First-principles data

With r2SCAN+rVV10, we obtain for Tl4In3AlS8 (P63/mmc, hexagonal) a density of 6.54 g/cm³, an energy above competing phases of 33 meV/atom and a cohesive energy of 3.62 eV/atom.
With QSGW with the vertex, we obtain for monoclinic digallium triselenide a band gap by QSGW with the vertex of 2.66 eV and a least direct gap by QSGW with the vertex of 2.66 eV. In experiments on Ga2Se3 (Cc), the band gap is 2.28 eV (optical absorption edge) and the band gap is 1.98 eV (β, 300 K, electrical).
Calculations on BeGeAs2 (Pna21, orthorhombic) with r2SCAN+rVV10 yield a density of 4.91 g/cm³, an energy above competing phases of 14 meV/atom and a cohesive energy of 3.75 eV/atom.
Calculations on the Co3BeSi2(151) surface (Cmmm, orthorhombic) with r2SCAN meta-GGA yield a work function of 4.9 eV.